First-principles data

crystal & symmetry & system & functional & result & experimental value \\
\hline
orthorhombic PtCa$_2$Si$_2$ & Immm & (121) slab & DFT (r2SCAN) & work function 3.1 eV & - \\
hexagonal Sc$_2$O$_2$S & P6$_3$/mmc & start: r²SCAN & G₀W₀@r2SCAN & least direct gap by G0W0 from r2SCAN 4.34 eV; excess of the least direct gap over the band gap by G0W0 from r2SCAN 0.46 eV & - \\
orthorhombic IrSi & - & (010) slab & DFT (r2SCAN) & surface energy 2.0 J/m2 & - \\
rhombohedral Ag$_4$SrSb$_2$ & R$\bar{3}$m & - & DFT (r2SCAN) & volume 24 Å³/atom & volume = 23.19 Å³/atom (295 K, diffraction) \\
orthorhombic Rh$_2$Co & Immm & - & DFT (r2SCAN) & magnetic moment 1.3 μB/atom & - \\
tetragonal RuCo$_3$Pr$_2$Si$_4$ & P$\bar{4}$m2 & - & DFT (r2SCAN) & formation energy -0.7 eV/atom & - \\
monoclinic ordered Mg$_{0.25}$Zn$_{0.75}$O & Cm & - & diffusion Monte Carlo on cohesion (with LDA's fixed nodes, against r2SCAN) & correction by diffusion Monte Carlo to the cohesive energy 0.08 eV per atom & - \\
tetragonal Li$_6$Si$_2$O$_7$ & P$\bar{4}$2$_1$m & - & diffusion Monte Carlo on cohesion (with LDA's fixed nodes) & cohesive energy by diffusion Monte Carlo 5.22 eV per atom & - \\
cubic InMnNi$_2$ & Fm$\bar{3}$m & - & DFT (r2SCAN) & largest atomic moment 3.85 μB; magnetisation 1.03 T; size of the spin polarisation at Fermi level 58 %; lead of parallel spins over the best other order 31 meV per magnetic atom & ordered moment = 3.7 μB (for Mn, 15 K, XMCD), saturation moment per atom = 1.085 μB (low-temperature magnetization) \\
Al2SiTe & I-42d & - & DFT (r2SCAN) & formation energy -0.2 eV/atom & - \\
orthorhombic MoVTa & Imma & (013) slab & DFT (r2SCAN) & surface energy 3.2 J/m2 & - \\
Rb2KAlO3 & C2/m & (11-1) surface & DFT (r2SCAN) & surface energy 0.3 J/m2 & - \\
CuVP2S6 & P1 & - & DFT (HSE06) & band gap of the HSE06 run from which G0W0 starts 1.99 eV & - \\
orthorhombic Tl$_4$SeI$_2$ & Pbam & (021) slab & r2SCAN+rVV10 & surface energy 0.2 J/m2 & - \\
Na2Sb2(C2O4)F6 & C2/c & - & hybrid DFT (HSE06) & computed least direct gap 4.73 eV & - \\
InZr4N3 & P63/mmc & - & DFT (r2SCAN) & bulk modulus 184 GPa & - \\
orthorhombic V$_2$Nb$_4$Si$_5$ & Ibam & (101) slab & DFT (r2SCAN) & work function 4.1 eV & - \\
Ni3B & Pnma & - & DFT (r2SCAN) & magnetic moment 0.0 μB/atom & - \\
trigonal Zn$_2$CaSb$_2$ & P$\bar{3}$m1 & - & HSEsol & magnetic moment 0.0 μB/atom & - \\
VSn2 & Fddd & - & DFT (r2SCAN) & formation energy 0.0 eV/atom & - \\
cubic K$_3$Sb & - & - & the RPA on the volume (on r2SCAN's orbitals) & volume by the RPA 36.90 Å³ per atom & volume = 38.29 Å³/atom (diffraction) \\
tetragonal Fe$_2$Zn$_2$OTe$_3$ & P$\bar{4}$m2 & (112) slab & DFT (r2SCAN) & ionization potential 4.8 eV & - \\
monoclinic MgB$_2$O$_4$ & C2/c & - & r2SCAN+rVV10 & computed band gap 7.7 eV & - \\
NbV2O6 & P42/mnm & - & DFT (r2SCAN) & volume 11 Å³/atom & - \\